With r²SCAN+U+rVV10, we obtain for MnSe2O5 [C2/c] an atomic volume of 14 Å³/atom. As measured, MnSe2O5 (Pbcn) has a volume of 14.21 Å³/atom (diffraction).